Calculated properties

PBEsol predicts that trigonal Ti2NbVCr2N6 (space group P3m1) (1/1 superlattice) has a formation energy per atom of -1.2 eV atom⁻¹.
RPBE gives Bi2ScAlO6 (space group R3m) (1 + 1 superlattice) an effective mass of electrons of 0.41 m_e.
PBEsol predicts that monoclinic W3Re (space group P2/m) has a density of states within about 0.4 eV of the Fermi energy of 0.685 states/eV per atom.
PBE+D3(BJ) predicts that a nanosheet of ordered In0.5Ga0.5S (2L, θ = 180°, S atop S) has a bilayer E_bind per unit area of 0.189 J/m².
r²SCAN+D3(BJ) predicts that orthorhombic SiS2 has a formation energy per atom of -0.8 eV atom⁻¹. Experimentally, it has a formation enthalpy of -250 kJ/mol (298 K, thermochemical tables).
PBE gives K2CdPbPSb (space group Pc) (2 + 2 superlattice) a mean bond length at the Pb site for 3-fold coordination of 2.922 Å and a mean bond length at the Cd site for 3-fold coordination of 2.720 Å.
r2SCAN gives CsSnClIBr (space group P4/mmm) (2 + 2 superlattice) an effective mass of electrons of 0.10 m_e.
RPBE gives tetrataenite (NiFe) a magnetization M of 1.6 μB per atom. In the lab, Fe0.5Ni0.5 (alloy, Fm-3m) shows a saturation moment per atom of 1.69 μB (experimental value quoted from Swartzendruber et al.).
PBEsol predicts that trigonal BaSrPt2As2 (space group P-3m1) (1/1 superlattice) has a calculated energy gap of 0.0 eV.
PBEsol predicts that orthorhombic Ni2PtSi (space group Pmm2) (remark: doubtful: the average over energy may be far from the value at the Fermi level itself, and can even change the other way) has a density of states within about 0.4 eV of the Fermi energy of 0.757 states/eV per atom.
PET-OMAD-S+D3(BJ) (machine-learned potential) gives a sheet of ZrSSe (two layers, turned 180°, S over S) a bilayer E_bind per unit area of 0.641 J/m².
PBEsol predicts that CoNiSi2Ge2 (space group P4mm) (1 + 1 superlattice) has a density of states within about 0.4 eV of the Fermi energy of 0.260 states/eV per atom.
PBE gives NiPtFe2 (space group P4/mmm) (2 + 2 superlattice) a density of 11.91 g/cm³, a nearest-neighbor distance averaged over all atoms of 2.573 Å, a cell length a of 2.654 Å, a unit cell dimension c of 14.48 Å, a mean bond length at the Ni site for 12-fold coordination of 2.568 Å and a mean bond length at the Pt site for 12-fold coordination of 2.678 Å.
PBE predicts that 4H-Ag (space group P63/mmc) has a density of states within about 0.4 eV of the Fermi energy of 0.268 states/eV per atom.
MACE-MPA-0 (machine-learned potential) gives tetragonal MgCdSi2As4 (space group I-4) a formation energy per atom of -0.2 eV atom⁻¹.
PBE predicts that orthorhombic FeNiB2 (space group Pmc21) has a calculated energy gap of 0.0 eV.
PBE gives orthorhombic NiC (space group Cmcm) a density of states within about 0.4 eV of the Fermi energy of 0.541 states/eV per atom.
PBE+D3(BJ)+SOC predicts that a nanosheet of GaCBr (bilayer, 0° twist, Br atop Br) (remark: doubtful) has a density of states within about 0.2 eV of the Fermi energy of 0.135 states/eV per atom.
LDA+U predicts that a sheet of CoO2 (two layers, parallel, O over O) has an electron affinity (EA) of 7.7 eV.
PBEsol gives CdZnO2 (space group P3m1) a formation energy per atom of -1.2 eV atom⁻¹.
PBE+D3(BJ) predicts that a nanosheet of NbSSe has a formation energy per atom of -0.9 eV atom⁻¹.
PET-OMAD-S+D3(BJ) (machine-learned potential) predicts that a nanosheet of Zn2AsBr (parallel-stacked bilayer, Br on top of As) has a bilayer E_bind per unit area of 0.284 J/m².
rSCAN gives orthorhombic HfPdCdZn (space group Pmmm) (remark: doubtful: the average over energy may be far from the value at the Fermi level itself, and can even change the other way) a density of states within about 0.4 eV of the Fermi energy of 0.538 states/eV per atom.
MACE-MPA-0 (machine-learned potential) predicts that tetragonal Bi4O4TeS (space group P4/mmm) (1/1 superlattice) has a volume per atom of 19 Å³ per atom.
PET-OMat-S (machine-learned potential) predicts that tetragonal TcNi (space group P4/mmm) (1/1 superlattice) has a volume per atom of 13 Å³ per atom.
optB88-vdW gives tetragonal AlInGa2As4 (space group P-4m2) (1/1 superlattice) an effective mass of electrons of 0.03 m_e.
PBE gives Na2BiSbS3Te (space group Cm) (2 + 2 superlattice) a harmonic average of the effective mass of holes over crystal directions of 1.353 m_e.
PBEsol gives hexagonal ordered Si0.5Ge0.5 (space group P-6m2) a volume per atom of 21 Å³ per atom.
PBEsol gives monoclinic ordered Ge0.5Si0.5O2 (space group P21) a formation energy per atom of -2.2 eV atom⁻¹.
PBEsol gives NiSn (space group P63/mmc) a volume per atom of 17 Å³ per atom. Experiment gives it a volume of 18.18 Å³/atom (diffraction).
MACE-MPA-0+D3(BJ) (machine-learned potential) predicts that AlGaP2 (space group P-4m2) (1 + 1 superlattice) has a bulk modulus K of 93 GPa.
PBE gives Cd4TeSSe2 (space group Cm) (1 + 1 superlattice) a density of 6.543 g/cm³, a nearest-neighbor distance averaged over all atoms of 2.755 Å, a cell length a of 13.58 Å, a unit cell dimension b of 4.035 Å, a unit cell dimension c of 7.210 Å and a ∠(a, c) of the conventional cell of 99.73 degrees.